{"compound": "BeH2", "space_group": "No. 21", "method": "HSE", "calculated Eg [eV]": 4.97}
{"compound": "TaGaO4", "space_group": "No. 109", "method": "r²SCAN", "calculated Eg [eV]": 2.94, "experiment": "TaGaO4 (P2/c): band gap 4.61 eV (powder, diffuse reflectance)"}
{"compound": "YLaCl6", "space_group": "No. 11", "method": "r²SCAN", "calculated Eg [eV]": 4.34}
{"compound": "ZrI2Br", "space_group": "C2/m", "method": "HSE", "calculated Eg [eV]": 1.18}
{"compound": "RuAlO4", "space_group": "No. 12", "method": "HSE", "calculated Eg [eV]": 1.44}
{"compound": "VCaSi2O6", "space_group": "No. 15", "method": "HSE", "calculated Eg [eV]": 3.35}
{"compound": "RhI3", "space_group": "No. 12", "method": "HSE", "calculated Eg [eV]": 1.90, "experiment": "optical gap 1.2 eV (powder)"}
{"compound": "chalcopyrite-ordered GaSb0.5As0.5", "method": "an optimally tuned hybrid with spin-orbit coupling", "calculated Eg [eV]": 0.88, "experiment": "GaSb0.5As0.5 (alloy, F-43m): band gap 0.81 eV"}
{"compound": "delafossite CuLaO2", "space_group": "No. 166", "method": "DD-r²SCANH with spin-orbit coupling", "calculated Eg [eV]": 4.47}
{"compound": "Ni2MnSc", "space_group": "No. 225", "method": "r²SCAN", "calculated Eg [eV]": 0.00}
{"compound": "La2MgZrO6", "space_group": "Fm-3m", "method": "HSE", "calculated Eg [eV]": 4.24}
{"compound": "YLaS4", "space_group": "No. 4", "method": "HSE", "calculated Eg [eV]": 1.14}
{"compound": "PaSbTe", "space_group": "No. 129", "method": "r²SCAN+rVV10", "calculated Eg [eV]": 0.00}
{"compound": "SnZrBa2O6", "space_group": "No. 225", "method": "HSE", "calculated Eg [eV]": 5.94, "experiment": "BaZr0.5Sn0.5O3 (alloy, Pm-3m): band gap 4.2 eV (UV-vis diffuse reflectance at room temperature)"}
{"compound": "Sn2Zr5Te2S10", "space_group": "No. 8", "method": "HSE", "calculated Eg [eV]": 0.99}
{"compound": "ferroelectric NaNO2", "method": "r²SCANh", "calculated Eg [eV]": 3.93, "experiment": "optical gap 3.14 eV (single crystal, 298 K, approximate, optical absorption edge)"}